Computed values

Compound; Space group; Case; experiment; Theory; Remark; Result
Fe3AlH; Pm-3m; -; -; PBEsol; -; "mean density of states in a window of roughly ±0.2 eV centred on E_F 0.717 states/eV per atom; spin polarization around the Fermi energy -83.57 %; G_H 70.39 GPa; VRH Young's modulus 189.1 GPa; elastic stiffness coefficient c11 253.7 GPa; elastic stiffness coefficient c12 174.7 GPa"
Sn2NF4Br; Pmmm; -; -; PBE+D3(BJ); -; mean density of states in a window of roughly ±0.2 eV centred on E_F 0.737 states/eV per atom
SnSi2; Fm-3m; -; -; r2SCAN; -; "mean density of states in a window of roughly ±0.2 eV centred on E_F 0.535 states/eV per atom; mean Fermi velocity ⟨v_F⟩ 12.12 10⁵ m/s"
PbVNAs; P3m1; -; -; r2SCAN; -; "mean density of states in a window of roughly ±0.2 eV centred on E_F 0.414 states/eV per atom; mean Fermi velocity ⟨v_F⟩ 6.557 10⁵ m/s; spin polarization around the Fermi energy 27.13 %; max. atomic spin moment m_s 1.405 μB"
α-Bi; -; (0001) plane strained biaxially by -1.5%; -; vdW-DF; -; "mean density of states in a window of roughly ±0.2 eV centred on E_F 0.117 states/eV per atom; E_strain 2.813 meV atom⁻¹; mean in-plane normal stress in the tension-positive convention -0.715 GPa"
HfZr2Se6; Immm; -; -; LDA; doubtful; mean density of states in a window of roughly ±0.2 eV centred on E_F 0.406 states/eV per atom
brucite-type H2CoO2; -; (0001) in-plane biaxial strain of -1.5%, no out-of-plane cell relaxation; -; r2SCAN+rVV10; doubtful: the average over energy may be far from the value at the Fermi level itself, and can even change the other way; mean density of states in a window of roughly ±0.2 eV centred on E_F 0.970 states/eV per atom
PdZnPb8; C222; (010) plane strained biaxially by +1.6%; -; PBEsol; doubtful: the k-mesh, or the interpolation on it, may be too coarse; mean density of states in a window of roughly ±0.2 eV centred on E_F 0.505 states/eV per atom
FeIrPd2; Fm-3m; -; -; BLYP; -; "mean density of states in a window of roughly ±0.2 eV centred on E_F 1.623 states/eV per atom; mean Fermi velocity ⟨v_F⟩ 2.223 10⁵ m/s; spin polarization around the Fermi energy -6.76 %; max. atomic spin moment m_s 3.157 μB"
ordered W0.5Mo1.5N; Imm2; -; -; PBE; -; mean density of states in a window of roughly ±0.2 eV centred on E_F 0.546 states/eV per atom
L10 NiFe; P4/mmm; uniaxial strain ∥ [100]: +0.5%; unstrained NiFe (alloy, Fm-3m): ordered moment 2.6 μB (for Fe, neutron diffuse scattering); TPSS; -; "mean density of states in a window of roughly ±0.2 eV centred on E_F 0.609 states/eV per atom; mean Fermi velocity ⟨v_F⟩ 4.878 10⁵ m/s; spin polarization around the Fermi energy -38.04 %; max. atomic spin moment m_s 2.590 μB"
CoZnO2; P3m1; (0001) plane strained biaxially by +0.75%; -; PBE; "not the ground state; doubtful"; "mean density of states in a window of roughly ±0.2 eV centred on E_F 0.358 states/eV per atom; spin polarization around the Fermi energy -95.91 %"
BaCu; Pm-3m; -; -; LDA; -; "mean density of states in a window of roughly ±0.2 eV centred on E_F 0.983 states/eV per atom; mean Fermi velocity ⟨v_F⟩ 5.023 10⁵ m/s"
RuMnO4; Cmmm; -; -; PBE; doubtful; "mean density of states in a window of roughly ±0.2 eV centred on E_F 0.494 states/eV per atom; spin polarization around the Fermi energy 28.69 %; max. atomic spin moment m_s 2.613 μB"
In4AlPSb4; P4mm; at 2 GPa; -; PBEsol; -; mean density of states in a window of roughly ±0.2 eV centred on E_F 0.434 states/eV per atom
B20 RhSn; -; uniaxial strain ∥ [110]: -0.5%; -; LDA; doubtful; mean density of states in a window of roughly ±0.2 eV centred on E_F 0.232 states/eV per atom